[r2SCAN+rVV10] In3Al3SiS8 in P222: volume = 23 Å³/atom
[r2SCAN+rVV10] ZnCN2 in I-42d: volume = 13 Å³/atom; vs experimental value: volume 13.16 Å³/atom (293 K, diffraction)
[r2SCAN] NiPt3Si2 in P-4m2: volume = 14 Å³/atom
[r2SCAN] SrTh3Al8 in P6/mmm: volume = 24 Å³/atom
[r2SCAN] PdBi2 in Pa-3: volume = 26 Å³/atom; vs experimental value: PdBi2 (I4/mmm): volume 24.46 Å³/atom (diffraction)
[vdW-DF3-opt2] Bi2Se3 in P321: volume = 30 Å³/atom; vs experimental value: Bi2Se3 (R-3m): volume 28.38 Å³/atom (diffraction)
[r2SCAN] MgFe17Hg4Zn4 in P4/m: volume = 14 Å³/atom
[r2SCAN] Mg3Ga4O9 in C2/m: volume = 10 Å³/atom